Computed values

Sn₃SiO₈ (C222, no. 21) / BLYP / electron effective mass: 0.28 m_e
NiAg₃Cu₄ (P2/m, no. 10) / EAM (force field) (remark: without LO-TO splitting) / highest zone-center phonon: 230 cm-1
Fe₃Rh₅ (P4/mmm, no. 123) / DFT (PBEsol) / formation energy: 0.00 eV/atom
In₂AlPAs₂ (Pm, no. 6), +2% uniaxial strain along [001] / DFT (PBEsol) (remark: doubtful: the gap is so narrow that the bands may be inverted) / hole mass (harmonic mean over directions): 0.069 m_e
strontium metatantalate (SrTa₂O₆) (P3̄1m, no. 162), +2.4% biaxial strain in the (10-10) plane, other dimensions held / GLLB-SC / computed band gap: 7.03 eV [observed: unstrained SrTa2O6 (orthorhombic, Pnma): band gap = 4.4 eV]
TaNiSi₂ (Cmcm, no. 63) / optB86b-vdW (remark: doubtful: it includes the strain energy of another functional's geometry) / formation energy: -0.28 eV/atom
SrBa₄Se₄S (Immm, no. 71) / hybrid DFT (HSE06) / computed smallest direct gap: 3.031 eV
BaCF (C2/m, no. 12), +1.5% shear strain between [100] and [010] / DFT (LDA) / computed smallest direct gap: 3.257 eV
Hf4FeZn3 (P4/mmm), no spin / DFT (PBEsol) / lattice constant a: 3.186 Å / lattice constant c: 13.11 Å / density: 12.05 g/cm³ / mean distance to the nearest neighbour: 2.769 Å
SrCoAl₂ (Cmcm, no. 63) / MACE-MPA-0 (machine-learned potential) / lowest optical phonon at the zone centre (negative if imaginary): 75.38 cm⁻¹
GdMn₂Si₂ (I4/mmm, no. 139), +1.6% biaxial strain in the (001) plane / DFT (PBEsol) / lattice constant a: 3.920 Å / lattice constant c: 10.12 Å / density: 6.904 g/cm³ / mean distance to the nearest neighbour: 2.484 Å / shortest distance from Si to its first shell of neighbours: 2.346 Å / longest distance from Si to its first shell of neighbours: 2.482 Å [observed: unstrained GdMn2Si2 (I4/mmm): a = 3.948, c = 10.468 Å (powder X-ray diffraction)]
MnFe4Co2Pd (P42/mmc) / hybrid DFT (HSE06) / computed band gap: 0.00 eV
Pd8InSn2 (C2/m), on the lattice of Au8InSn2 / DFT (r2SCAN) / density of states within about 0.4 eV of the Fermi level: 0.446 states/eV per atom / shear modulus (Hill average): 15.87 GPa / Young's modulus (Hill average): 42.13 GPa / Poisson's ratio (Hill average): 0.328 / longitudinal speed of sound in a polycrystal: 2.554 km/s / transverse speed of sound in a polycrystal: 1.294 km/s
zincblende cobalt mononitride / WC / density of states within about 0.2 eV of the Fermi level: 0.725 states/eV per atom / mean Fermi velocity: 4.956 10⁵ m/s
GeAsSe (Pnna, no. 52), +0.75% biaxial strain in the (001) plane / r2SCAN+D3(BJ) (remark: doubtful) / hole mass (harmonic mean over directions): 0.710 m_e
Cu₂CdSiS₂Te₂ (C2, no. 5) / HSE12 / computed smallest direct gap: 1.943 eV / median energy of the optical transitions: 5.598 eV